Formula; Symmetry; Method; Average volume per atom [A^3/atom]; lab value
alpha-cristobalite SiO2; P41212; HSE06 hybrid DFT; 15.1; volume 14.40 Å³/atom (338 K, diffraction)